DFT results

GGA-PBE gives a (10-11)-oriented surface of hexagonal Co6ZrGe6 (P6/mmm) (3.8 Å thick layer) a N(E) within ~0.2 eV of EF of 0.983 states/eV per atom. r²SCAN predicts that C substituting for O in trigonal Hf6O (P-31c) (12.5% C-doped) has a lattice parameter a of 5.554 Å, a lattice parameter c of 10.22 Å, a doped-site bond distance d_avg, averaged over the 6 nearest neighbours of 2.257 Å and a relative change in mean atomic volume of 0.394 %. PET-OMAD-S (machine-learned potential) predicts that orthorhombic AlGa2In2As5 (Imm2) has a formation enthalpy of -0.27 eV atom⁻¹. optB88-vdW gives Ti3VCN (Imm2) (remark: doubtful: it includes the strain energy of another functional's geometry) a formation enthalpy of -1.08 eV atom⁻¹. GGA-PBEsol predicts that orthorhombic Al4N3As (Amm2) has an average volume per atom of 13.0 Å3/atom. MACE-MPA-0+D3(BJ) (machine-learned potential) gives rhombohedral ScBiSe2Te (R3m) an average volume per atom of 27.1 Å3/atom. PBE+D3(BJ) predicts that neutral H in an interstitial position in epsilon-gallium selenide (32 atoms/cell) (remark: doubtful: the moment doesn't fit the electron count, so bands are partly filled on this k-mesh) has a net spin magnetic moment per cell of 0.562 μB and a maximum local spin moment of 0.104 μB. PBE+D3(BJ) gives the (100) surface of InAl2As3 (I-4m2) (8.2 Å film) (remark: doubtful: it includes the strain energy of another functional's geometry) a specific surface energy of 0.85 J m⁻². DFT-LDA gives a two-dimensional crystal of PtMnSe3S (remark: doubtful: it includes the strain energy of another functional's geometry) a formation enthalpy of -0.29 eV atom⁻¹. HSE06@PBE predicts that a (010)-oriented surface of monoclinic ordered Sr0.25Ca0.75O (C2/m) (5.2 Å thick layer) has a computed E_gap of 2.78 eV. GGA-PBEsol gives neutral Ti on the Hf site in tetragonal TiZrHf2O8 (P-42m) (24 atoms/cell) a mean outward displacement of first-shell atoms from the defect site of -0.008 Å and a largest displacement magnitude among host-lattice atoms of 0.163 Å. DFT-LDA gives C substituting for B in hexagonal TiMgB4 (P6/mmm) (6.25% C-doped) a lattice parameter a of 2.982 Å, a lattice parameter c of 6.744 Å, a doped-site bond distance d_avg, averaged over the 3 nearest neighbours of 1.678 Å and a relative change in mean atomic volume of -1.179 %. PET-OMAD-S (machine-learned potential) gives hexagonal AlNb4TiC2 (P-6m2) a modulus of rigidity (Hill average) of 78.39 GPa, an E_VRH of 201.8 GPa, a second-order elastic constant C11 of 279.8 GPa, a second-order elastic constant C12 of 105.6 GPa, a second-order elastic constant C13 of 90.14 GPa and a second-order elastic constant C33 of 289.2 GPa. r²SCAN predicts that tetragonal Ni2ThP2 (P4/nmm) has a N(E) within ~0.4 eV of EF of 0.394 states/eV per atom. GGA-PBE gives a neutral missing Cu atom (6-fold site) in tetragonal Cu3YBa2O8 (P4/mmm) (28 atoms/cell) a N(E) within ~0.4 eV of EF of 0.703 states/eV per atom. GGA-PBE gives monoclinic ordered GeS0.5Se0.5 (P2_1/m) (remark: doubtful: it includes the strain energy of another functional's geometry) a formation enthalpy of -0.25 eV atom⁻¹. GGA-PBE predicts that a (100)-oriented surface of orthorhombic CsCNS (Pnma) (4.0 Å thick layer) has a CBM depth below vacuum of 1.40 eV. r²SCAN predicts that a (100)-oriented surface of tetragonal Ti2CaSrO6 (I-42m) (5.5 Å thick layer) has a specific surface energy of 1.00 J m⁻². SevenNet-0 (machine-learned potential) predicts that a (010)-oriented surface of orthorhombic iron(III) niobate (Cmmm) (6.7 Å thick layer) (remark: not the ground state) has a specific surface energy of 0.26 J m⁻². GGA-PBE gives tetragonal Sn2Cu2AuPd (I4mm) a N(E) within ~0.2 eV of EF of 0.328 states/eV per atom. GGA-PBE predicts that a thin film exposing the (100) face of CdAl2 (≈9-Å-thick layer, film plane {110} in the underlying cubic frame, outermost Cd exchanged for In) has a workfunction of 3.82 eV. AM05 gives a sheet of HfTiSe4 (remark: doubtful) a N(E) within ~0.4 eV of EF of 0.184 states/eV per atom. HSE06@PBE predicts that Ga2TeSe (R3m) has a computed maximum gap around the Fermi energy of 0.769 eV and a computed gap between the highest occupied and lowest unoccupied levels of 0.769 eV. Experimentally, GaTe0.5Se0.5 (alloy, monoclinic, C2/m) has a band gap of 1.8 eV (nanostructure, photoluminescence). PET-OMAD-S (machine-learned potential) predicts that monoclinic MoZr3C4 (C2/m) has a B0 of 237 GPa.